Crystal; Symmetry; System; experimental value; Functional; Result
MnZr2Cl6; C2/m, #12; -; -; r²SCAN+U; net magnetic moment μ 0.00 μB/atom
LiRh3Pb2; P6/mmm, #191; -; -; DFT-r2SCAN; net magnetic moment μ 0.00 μB/atom
MgHfCu; P4/nmm; -; -; DFT-PBE; V/N 18.6 Å³/atom
K2CoTiO4; C2/m, #12; -; -; r²SCAN+U; mass density 4.12 g/cc
CrNi; P4/mmm, #123; -; -; DFT-r2SCAN; "maximum local moment m_max 2.60 μB; saturation magnetization 0.09 T; magnitude of the spin polarisation of the Fermi-level density of states 8 %"
YPdIn; Pnma, #62; -; -; DFT-PBE; net magnetic moment μ 0.00 μB/atom
LiAl3P2Se2; P-4m2, #115; -; -; r²SCAN+rVV10; formation energy -0.98 eV per atom
LaLuO3; C2/m, #12; -; LaLuO3 (perovskite, Pnma): optical gap 5.6 eV; DFT-HSE06; "calculated smallest valence-to-conduction band separation at the same k-point 5.53 eV; mass density 8.16 g/cc"
PtF4; Cmce, #64; -; -; DFT-HSE06; calculated bandgap energy 1.94 eV
MnIr; P63/mmc; -; MnIr (P4/mmm): volume 13.53 Å³/atom (diffraction); DFT-PBE; V/N 13.7 Å³/atom
Cs2HgCdF6; Fm-3m; -; -; PBE0; formation energy -2.33 eV per atom
Bi6Cd3Te2Cl8; C2/m, #12; spin polarisation off; -; r²SCAN+rVV10; V/N 30.0 Å³/atom
LuB3O6; Ibam; -; -; DFT-r2SCAN; V/N 9.5 Å³/atom
TaNi2Be; Fm-3m, #225; -; -; DFT-r2SCAN; net magnetic moment μ 0.00 μB/atom
CaNi2C; P6422; -; -; DFT-r2SCAN; net magnetic moment μ 0.00 μB/atom
Cs3Au5Te4; C2/m, #12; -; -; r²SCAN+rVV10; V/N 37.4 Å³/atom